Sn$_{2}$GeSe$_{3}$ (11$\bar{2}$0) surface (space group P3m1), 4.1 Å thick film / DFT (PBEsol) / electron affinity (EA) 3.73 eV
Ni$_{2}$AuAgSn$_{4}$ (010) surface (space group C2/m), 8.2 Å thick film / DFT (PBEsol) / electronic DOS in a window of about ±0.2 eV centered on the Fermi energy 0.672 states/eV per atom
Ga3Al2As3Sb2 (space group Cm), (010) surface, 4.1 Å film / HSE06 hybrid DFT / calculated E$_{gap}$ 2.13 eV
Na2H2Cl3F (space group Pm) / DFT (PBEsol) / volume per atom 18.7 Å^3/atom
WSe$_{2}$, freestanding sheet / HSE06 hybrid DFT / electron affinity (EA) 3.50 eV
SrWO$_{4}$ (space group C2/c) / r²SCAN+rVV10 / calculated maximum gap around the Fermi energy 4.943 eV / calculated energy separation between the highest filled and lowest empty states 4.943 eV
Hf$_{3}$Si (100) surface (space group I4/mmm), 4.1 Å thick film / DFT (PBEsol) / electronic DOS in a window of about ±0.2 eV centered on the Fermi energy 1.236 states/eV per atom
Y$_{2}$Pt$_{3}$ZnGa$_{4}$ (space group P$\bar{4}$m2), neutral Y vacancy (VY), 30-atom simulation cell, with respect to the elemental phases / r2SCAN meta-GGA / defect formation enthalpy ΔH$_{f}$ 4.19 eV
Ta$_{2}$Nb$_{4}$C$_{3}$N$_{3}$ (space group P$\bar{3}$m1), O at the N position (ON) (next to 6 Ta), 1/12 substitution / r2SCAN meta-GGA / lattice parameter a 3.150 Å / c-axis length 15.47 Å / average nearest-neighbor distance at the 6-coordinate dopant site 2.382 Å / relative change in mean atomic volume 0.287 %
K$_{2}$PbSnAs$_{2}$ (11$\bar{2}$0) surface (space group P3m1), 8.4 Å thick film / TM (remark: doubtful: it includes the strain energy of another functional's geometry) / surface energy σ 0.47 J/m2
Y2PdAg (space group Fm-3m), Pb substituting for Ag, 25% Pb / AM05 / electronic DOS in a window of about ±0.4 eV centered on the Fermi energy 0.754 states/eV per atom
Mg3AgIn (space group Pm-3m), neutral Ag vacancy, 30-atom cell / r2SCAN meta-GGA / average displacement of first-nearest-neighbor atoms away from the defect site -0.015 Å / maximum host-atom displacement 0.029 Å
ScAl$_{3}$As$_{4}$S$_{16}$ (space group I$\bar{4}$) / evGW0@r²SCAN / calculated E$_{gap}$ 3.46 eV
orthorhombic VIr / MS1 (remark: doubtful: it includes the strain energy of another functional's geometry) / E$_{form}$ -0.60 eV per atom
MgCuZn$_{2}$Se$_{4}$ (space group I$\bar{4}$2m) / DFT (PBEsol) / E$_{form}$ -0.60 eV per atom
Cr$_{7}$Ge (space group R$\bar{3}$m), close dopant pair / DFT-LDA (remark: doubtful: it includes the strain energy of another functional's geometry) / pair association energy (negative favors association) 0.342 eV
MgLa$_{2}$Al$_{7}$ (space group P$\bar{4}$m2), Cd at the Al position (CdAl) (site 1 of 5), 1/28 substitution / r2SCAN meta-GGA / lattice parameter a 4.398 Å / c-axis length 11.34 Å / average nearest-neighbor distance at the 8-coordinate dopant site 2.934 Å / relative change in mean atomic volume 0.500 %
Zr4PtAg (space group P4/mmm), (101) surface, 9.5 Å film / r²SCAN+SOC / electronic DOS in a window of about ±0.2 eV centered on the Fermi energy 0.796 states/eV per atom
Mg$_{2}$AgGeTe$_{4}$ (space group I$\bar{4}$2m), neutral interstitial Mg ($\mathrm{Mg_{i}}$), simulation box of 32 atoms / HSE06 hybrid DFT / electronic DOS in a window of about ±0.4 eV centered on the Fermi energy 0.147 states/eV per atom
CsVI3 (space group P63/mmc), (10-10) surface, 6.9 Å film / r2SCAN meta-GGA (remark: not the ground state) / max. atomic spin moment m$_{s}$ 2.792 μ_B
Sr$_{2}$CuF$_{6}$ (space group Cmce), Au at the Cu position (AuCu), 1/4 substitution / DD-RSH-CAM / calculated energy separation between the highest filled and lowest empty states 7.469 eV / net spin magnetization integrated over the cell 2 μ_B / max. atomic spin moment m$_{s}$ 0.921 μ_B
MgLa$_{2}$SiO$_{6}$ (space group I4/m), Au at the Mg position (AuMg), 1/4 substitution / HSE06 hybrid DFT / calculated energy separation between the highest filled and lowest empty states 2.342 eV / net spin magnetization integrated over the cell 1 μ_B / max. atomic spin moment m$_{s}$ 0.561 μ_B
PbHfO3 (space group R-3) / HSE06 hybrid DFT (remark: doubtful: it relaxed to a cell whose proportions differ from the given one's by over 8%) / volume per atom 19.5 Å^3/atom [measured: PbHfO3 (Pbam): volume = 14.12 Å³/atom (diffraction)]
Ti$_{6}$CuAl$_{5}$ (space group Cmmm), Hf at the Ti position (HfTi) (next to 6 Al, 2 Cu and 4 Ti), 1/18 substitution / PET-OMAD-S (machine-learned potential) / substitutional energy 0.19 eV